First-principles data

## orthorhombic OsSb₂ (Pnnm, #58)
r2SCANh results
theoretical band gap: 0.92 eV
observed: band gap 0.2 eV

## rhombohedral Ag₅IO₆ (R3̄c, #167)
revPBE+D3 results
volume per atom: 13.7 Å3/atom
observed: volume 13.63 Å³/atom (diffraction)